* NaIO2F2 (Cmcm): PET-MAD-S 1.6 (machine-learned potential) atomic volume 15.5 Å³/atom; vs lab value: volume = 15.43 Å³/atom (293 K, diffraction)
* ordered W0.25Mo0.75 (P4/mmm): PW91 average DOS within approximately ±0.2 eV of the Fermi level 0.544 states/eV per atom
* CdZn3O4 (Pm), +3% biaxial strain in the (001) plane: BLYP strain energy per atom 11.97 meV/atom, average of the two in-plane principal stresses (tension taken as positive) 4.596 GPa
* CsCl-type thallium bromide: DFT (LDA) reciprocal of the direction-averaged inverse hole effective mass 0.252 m0; vs lab value: hole mass = 0.7 m_e (cubic, polaron)
* silver bifluoride (R-3m): GW (G0W0@PBE) computed band gap 4.56 eV
* ordered Hf0.5Zr0.5S2 (Pc): DFT-PBEsol density 5.714 g cm⁻³, mean nearest-neighbour (NN) spacing 2.511 Å, length of lattice vector a 5.995 Å, unit-cell edge length b 6.349 Å, lattice constant c 6.077 Å, cell angle beta (conventional cell) 90.32 deg
* ordered Ga0.5Al0.5N (P3m1), -0.75% strain applied along the [0001] axis: HSE06@PBE computed minimum direct energy gap 4.039 eV
* antiperovskite Ca3NBi: DFT-PBEsol atomic volume 22.9 Å³/atom; vs lab value: volume = 23.36 Å³/atom (diffraction)
* CaCeFe2O6 (R32), under 8 GPa: DFT-PBEsol computed band gap 0.00 eV
* ordered BaHf0.5Zr0.5O3 (P4/mmm): MACE-MPA-0 (machine-learned potential) K_0 154 GPa
* Ni3O2F4 (Pmn21): RPBE (remark: not the ground state; doubtful: it includes the strain energy of another functional's geometry) enthalpy of formation -1.26 eV/atom
* ordered In0.5Ga0.25Al0.25As (Pmm2), (100) in-plane biaxial strain of -1.6%: DFT-PBEsol atomic volume 24.9 Å³/atom
* Au2AgSn3 (R-3c): DFT-PBEsol (remark: without LO-TO splitting) highest phonon wavenumber at q = 0 (without LO–TO splitting) 182 cm-1
* Hf2SiN4 (Cc): DFT-PBEsol computed band gap 2.22 eV
* ruthenium tetroxide (C2/c), (100)-plane biaxial strain: +1.5%, cell clamped out of plane: rev-vdW-DF2 (remark: doubtful) reciprocal of the direction-averaged inverse hole effective mass 4.425 m0
* IrCo2Pt (I-4m2), (100) in-plane biaxial strain of -1%: SevenNet-0 (machine-learned potential) strain energy per atom 1.018 meV/atom, average of the two in-plane principal stresses (tension taken as positive) -1.233 GPa